Simulation summary

orthorhombic PdRhWV in Pmmm
functional: HSE12
remark: without LO-TO splitting
top zone-centre optical mode: 261 cm⁻¹

orthorhombic Pt2TaAl in Pmm2
functional: PET-OMAD-S (machine-learned potential)
remark: without LO-TO splitting
top zone-centre optical mode: 273 cm⁻¹

hexagonal LiBC in P-6m2
functional: DFT (PBEsol)
remark: without LO-TO splitting
top zone-centre optical mode: 1181 cm⁻¹
measured: LiBC (hexagonal, ordered B-C layers, P63/mmc): highest zone-centre phonon = 1180 cm⁻¹ (infrared reflectivity)

tetragonal CuSrO2
functional: DFT (PBEsol)
remark: without LO-TO splitting
top zone-centre optical mode: 519 cm⁻¹
measured: CuSrO2 (Cmcm): highest zone-centre phonon = 580 cm⁻¹ (single crystal, polarized far-infrared reflectivity fit)